DFT results

Pt-Cu-In compound PtCuIn (F-43m) | DFT (PBE) (remark: doubtful: it includes the strain energy of another functional's geometry) | energy of formation -0.1 eV/atom
Ta$_{2}$PSbS$_{2}$ (Cm), +1.5% shear strain between [010] and [100] | AM05 | density of states within about 0.2 eV of the Fermi level 0.368 states/eV per atom | energy relative to the unstrained cell 0.800 meV/atom | shear stress 0.929 GPa
yttrium aluminum nitride (YAl$_{3}$N$_{4}$) (Pm-3m) | PET-MAD-S 1.6 (machine-learned potential) | energy of formation -1.1 eV/atom
zirconium nitride (ZrN) (P6$_{3}$/mmc) | DFT (PBEsol) (remark: doubtful) | mean Fermi velocity 4.797 10⁵ m/s
ordered Ge$_{0.25}$Si$_{0.75}$ (P2$_{1}$/m) | PET-OMat-S (machine-learned potential) (remark: without LO-TO splitting) | top optical phonon 491 cm-1; vs measured: Ge0.25Si0.75 (diamond-type random alloy, Fd-3m): highest zone-centre phonon 502 cm⁻¹ (film, 300 K, Raman scattering)
InBN$_{2}$ (Pmma) | rVV10 | lowest optical phonon at the zone centre (negative if imaginary) -162.9 cm⁻¹
ordered Cd$_{0.25}$Hg$_{0.25}$Zn$_{0.5}$S (Cm), -1% biaxial strain in the (100) plane | Stillinger-Weber (force field) | volume 22 Å³/atom
Mn-Fe-Co compound MnFe$_{2}$Co (P-6m2) | MACE-MPA-0 (machine-learned potential) | lowest optical phonon at the zone centre (negative if imaginary) 86.81 cm⁻¹